Crystal, Space group, Case, Method, Remark, Result, lab value
trigonal LaYCN2O2, "P3m1, #156", -, SevenNet-l3i5 (machine-learned potential), -, B_0 110 GPa, -
CsLiTe, P4/nmm, -, GGA-PBEsol, -, θ_D from the mean sound velocity 152.9 K, -
zircon-type dysprosium orthovanadate, -, -, GGA-PBEsol, -, magnetic moment 0.83 μB/atom, -
Li2ZnSi, F-43m, -, GGA-PBEsol, -, B_0 61 GPa, -
monoclinic TiTe2S, "P21/m, #11", -, r2SCAN+SOC, doubtful: it includes the strain energy of another functional's geometry, E_form -0.74 eV atom⁻¹, -
tetragonal Co4Rh, "I4/m, #87", -1% biaxial strain in the (001) plane, SevenNet-l3i5 (machine-learned potential), without LO-TO splitting, highest optical phonon frequency at Γ 276 1/cm, -
fluorite-type LaH2, Fm-3m, +1% biaxial strain in the (110) plane, GGA-PBEsol, -, room-temperature resistivity 16.3 uOhm cm, unstrained LaH2 (Fm-3m): resistivity = 30 μΩ cm (295 K)
tetragonal Ca4PbTeSe4, "I4/m, #87", -, GGA-PBEsol, -, elastic stiffness constant C13 15.87 GPa; elastic stiffness constant C33 116.9 GPa; elastic stiffness constant C44 21.14 GPa; VRH Poisson's ratio 0.249; polycrystalline longitudinal sound velocity 4.262 km/s; aggregate shear-wave velocity V_S 2.465 km/s, -
tetragonal ordered CdS0.2Se0.6Te0.2, "I4mm, #107", -, vdW-DF-cx, -, "near-Fermi-level density of states (DOS, window half-width ≈ 0.2 eV) 0.190 states/eV per atom", -
Mo2GaC MAX phase, "P63/mmc, #194", +2% uniaxial strain along [1-100], HSE06 hybrid DFT, -, calculated bandgap 0.00 eV, "unstrained Mo2GaC (P63/mmc): band gap = 0 eV (a metal, no gap)"
rhombohedral CaCN2 (calcium carbodiimide), "R-3m, #166", -, GGA-PBEsol, -, ω_max(Γ) of the simulation cell 2074 1/cm, -
orthorhombic InAl5As6, "C222, #21", -, GGA-PBEsol, -, hole effective mass m_h* harmonically averaged over directions 0.255 m0; isotropic shear modulus μ (Hill approximation) 36.87 GPa; Young's modulus E in the Hill approximation 93.95 GPa; VRH Poisson's ratio 0.274; H_V (empirical estimate) 5.567 GPa, -
triclinic ZnTlAlSe3Te, "P1, #1", "-1.5% biaxial strain in the (001) plane, other dimensions held", B3LYP, -, calculated bandgap 1.57 eV, -
cubic Sr2Ge (distrontium germanide), "Fm-3m, #225", -, OFR2, -, calculated bandgap 0.40 eV, -
tetragonal Sr2SbBr, "I41/amd, #141", -, MS-B86bl, -, calculated bandgap 1.48 eV, -
Sc3InAl2N6, P-3m1, -, r2SCAN meta-GGA, -, atomic volume 10.6 Å³/atom, -
rhombohedral Sc3S2, "R-3m, #166", -, SevenNet-l3i5 (machine-learned potential), without LO-TO splitting, highest optical phonon frequency at Γ 305 1/cm, -
monoclinic Ca2Pb3O8, "C2/m, #12", -, HSE06 hybrid DFT, -, calculated bandgap 2.55 eV, -
zinc blende magnesium selenide, -, +2.4% shear strain between [001] and [110], mBJ, -, calculated bandgap 3.96 eV, "unstrained MgSe (zincblende, F-43m): band gap = 4.0 eV"
tetragonal Ti2CuAl8, "P4/mmm, #123", -, SevenNet-0 (machine-learned potential), without LO-TO splitting, highest optical phonon frequency at Γ 284 1/cm, -
monoclinic Cs2HgPo2, "C2/m, #12", -, PBEsol+D3, -, hole effective mass m_h* harmonically averaged over directions 0.485 m0, -
Ag2Al2STe3, C2, -, r2SCAN meta-GGA, -, E_form -0.54 eV atom⁻¹, -
In6As2PSb3, C2/m, -, DFT-LDA, doubtful: it includes the strain energy of another functional's geometry, excess enthalpy over a mechanical mixture of R-3m In2AsSb and R-3m In2PSb 1.010 meV/atom, -
orthorhombic Ga5AlN6, "C222, #21", -, r2SCAN meta-GGA, -, atomic volume 11.2 Å³/atom, -